Calculated properties

wurtz-stannite Li2CdSnS4 by HSEsol → V/N 22.2 Å3/atom [expt.: volume 22.48 Å³/atom (296 K, diffraction)]
K4SnSe4 in P-421c by DFT (PBE) → net magnetization 0.00 μB/atom
Au6BeSi in R-3, nonmagnetic calculation by DFT (r2SCAN) → incompressibility 119 GPa
Tl2ZrBr6 in P4/mnc by rev-vdW-DF2 → crystal density 5.64 g/cm3, decomposition energy (negative if stable) -54 meV per atom
CsRbPa2S6 in P21/m by r2SCAN+rVV10 → ΔHf -1.78 eV atom⁻¹
Ba2PBr in R-3m by DD-RSH-CAM with spin-orbit coupling → calculated band gap Eg 2.36 eV
CoS in F-43m by r2SCAN linear response, Monte Carlo → Néel temperature from linear-response theory 88 K [expt.: CoS (P63/mmc): Néel temperature 358 K]
Al2(HPO4)(H2PO4)(PO4) in P1 by DFT (r2SCAN) → V/N 13.2 Å3/atom
IrSi in P213 by DFT (r2SCAN) → V/N 13.2 Å3/atom [expt.: IrSi (Pnma): volume 13.99 Å³/atom (diffraction)]
KMnVO4 in Pc by r2SCAN+U → net magnetization 0.00 μB/atom
NH4PCl4 in C2/m by DFT (r2SCAN) → net magnetization 0.00 μB/atom
Ba2NiTeO6 in R-3m by DFT (PBE) → net magnetization 0.00 μB/atom
Cs2LiScBr6 in Fm-3m, compare: structure by DFT-LDA → calculated LDA band gap 2.93 eV
MgZrAs2 in R-3m by DFT (r2SCAN) → net magnetization 0.00 μB/atom
GaTeBr in Pnma by hybrid DFT (HSE06) → calculated band gap Eg 2.96 eV
Rb3CrTeF5 in C2/m by r2SCAN+U → crystal density 3.51 g/cm3, decomposition energy (negative if stable) 79 meV per atom